Computed values

| crystal | symmetry | case | method | remark | result | experiment |
|---|---|---|---|---|---|---|
| C4H12F4O2Se2Sn2 | P-1 | under uniaxial strain of +1.2% in the [100] direction | r²SCAN+D3(BJ)-ATM | - | hole conductivity effective mass (directional harmonic mean) 2.292 m0 | - |
| Li4NI | P4/nmm | - | rev-vdW-DF2 | - | V/N 21.5 Å^3/atom | - |
| CNNbZr | Pmma | -0.5% biaxial strain parallel to (001) | DFT-LDA | - | electronic DOS in a window of about ±0.2 eV centered on the Fermi energy 0.237 states/eV per atom | - |
| CoNi4Pt3 | C2/m | - | SevenNet-l3i5 (machine-learned potential) | - | bulk elastic modulus 244 GPa | - |
| Pd3Se7TaTe | Pm | +2.4% uniaxial deformation along [001], cell otherwise fixed | rVV10 | - | calculated E_gap 0.00 eV | - |
| Co4NiTa | F-43m | - | hybrid DFT (HSE06) | doubtful: the run may have ended in a false, metastable or unconverged electronic or spin state | electronic DOS in a window of about ±0.2 eV centered on the Fermi energy 0.617 states/eV per atom; spin polarization near the Fermi level -62.03 %; maximum local spin moment 2.098 μ_B | - |
| BaO12Sr3Zr4 | P-42m | +0.5% biaxial strain parallel to (001) | DFT (r2SCAN) | - | lattice strain Δd/d0 of the (001) planes -0.273 % | - |
| Al2CdTe4 | P-42m | at the lattice parameters of ZnAl2Te4 | mBEEF | - | calculated direct gap Eg,dir 2.080 eV | - |
| AsCs2F6Rb | Fm-3m | - | MS-PBEl | - | calculated E_gap 4.83 eV | - |
| Ca2Ga2O5 | Ima2 | +2% biaxial strain in the (001) plane | evGW0@r²SCAN | - | calculated direct gap Eg,dir 4.043 eV | - |
| Ga2IrLa | Cmcm | - | hybrid DFT (HSE06) | - | calculated E_gap 0.00 eV | - |
| AgPdTi8Zn2 | I4/mmm | under uniaxial strain of -1% in the [001] direction | HISS | - | calculated E_gap 0.00 eV | - |
| Cd5MgSeTe5 | P3m1 | - | DFT (r2SCAN) | - | density 5.343 g/cm³; mean NN distance 2.783 Å; unit-cell parameter a 4.570 Å; lattice parameter c 22.40 Å; mean distance d_avg of the 4 nearest atoms from the Cd site 2.816 Å | - |
| AuCCrSc2 | Cmmm | parallel spins | DFT (r2SCAN) | - | electronic DOS in a window of about ±0.4 eV centered on the Fermi energy 0.463 states/eV per atom; spin polarization near the Fermi level 4.88 %; maximum local spin moment 2.216 μ_B | - |
| orthorhombic lanthanum cuprate | - | shear strain of +0.75% between the [001] and [100] directions | DFT (r2SCAN) | - | mean NN distance 2.148 Å; shortest bond length from Cu to its first coordination sphere 1.904 Å; longest center-to-vertex distance in the Cu coordination polyhedron 1.918 Å | - |
| CePt | Cmcm | - | DFT (PBEsol) | - | unit-cell parameter a 3.789 Å; unit-cell parameter b 10.91 Å; lattice parameter c 4.343 Å; density 12.40 g/cm³; mean NN distance 2.919 Å; shortest bond length from Pt to its first coordination sphere 2.919 Å | a = 3.884, b = 10.845, c = 4.516 Å (diffraction, on the paper's own axes) |